Calculated properties

RbKCoCl4 (P21/m) by r2SCAN+U+rVV10 -> volume 28.6 Å³/atom
Mg5In4 (I4/mmm) by r²SCAN -> volume 23.1 Å³/atom
Ti8WSn2 (Immm) by r²SCAN -> volume 18.1 Å³/atom
ZnMnO(PO4) (C2/c) by r2SCAN+U -> volume 11.3 Å³/atom
TiFe6Si5 (Immm) by r²SCAN -> volume 10.5 Å³/atom
HfPd5Pt6 (P2/m) by r²SCAN -> volume 15.4 Å³/atom
Ti2Nb3Pd (P-1) by r²SCAN -> volume 17.0 Å³/atom
Sc2CrCo3 (P63/mmc) by r²SCAN -> volume 14.5 Å³/atom
ordered Rb1.5Na0.5S (Ibam) by r2SCAN+rVV10 -> volume 32.2 Å³/atom
Rb2TiF5 (Immm) by r2SCAN+U -> volume 18.8 Å³/atom
ordered Cs1.5Rb0.5AuAs (Pm) by r2SCAN+rVV10 -> volume 34.6 Å³/atom
Ba2Au2Sn (Immm) by r²SCAN -> volume 30.5 Å³/atom
Ni2Pt3Ge (Cmmm) by r²SCAN -> volume 13.7 Å³/atom
Ag2PdAuBr6 (P1) by r2SCAN+rVV10 -> volume 26.8 Å³/atom
MnCoGa2 (P4/mmm) by r²SCAN -> volume 13.1 Å³/atom; vs lab value: MnCoGa2 (Fm-3m): volume 12.47 Å³/atom (diffraction)
Ba2In(OH)7 (C2/c) by r²SCAN -> volume 11.6 Å³/atom
LiCm2OsO6 (P21/c) by r²SCAN -> volume 12.0 Å³/atom
PdAuBi4 (P21/c) by r2SCAN+rVV10 -> volume 26.6 Å³/atom
Ti2IrPd (P4/mmm) by r²SCAN -> volume 15.1 Å³/atom
Ca6Rh2Au (Immm) by r²SCAN -> volume 27.1 Å³/atom
Ba2AuGaN (P21/m) by r2SCAN+rVV10 -> volume 26.2 Å³/atom
Y2FeIrO7 (Imma) by r2SCAN+U -> volume 11.9 Å³/atom
LaYMg2 (P4/mmm) by r²SCAN -> volume 29.4 Å³/atom
YPt7Sn2P2 (I4/mmm) by r²SCAN -> volume 19.1 Å³/atom
Ac(OH)Br2 (P21/m) by r2SCAN+rVV10 -> volume 22.2 Å³/atom
NaSrPuCl6 (P-31c) by r2SCAN+rVV10 -> volume 29.2 Å³/atom
ScMg2Cu9 (R-3m) by r²SCAN -> volume 13.8 Å³/atom
YScCuGa (F-43m) by r²SCAN -> volume 19.9 Å³/atom
Na2CeI6 (R-3) by r2SCAN+rVV10 -> volume 39.5 Å³/atom
La2OTe2 (Ibam) by r2SCAN+rVV10 -> volume 28.1 Å³/atom
Sc12Co6Pd (Im-3) by r²SCAN -> volume 18.6 Å³/atom
LiNd6O4(BO3)3F2 (C2/c) by r²SCAN -> volume 13.2 Å³/atom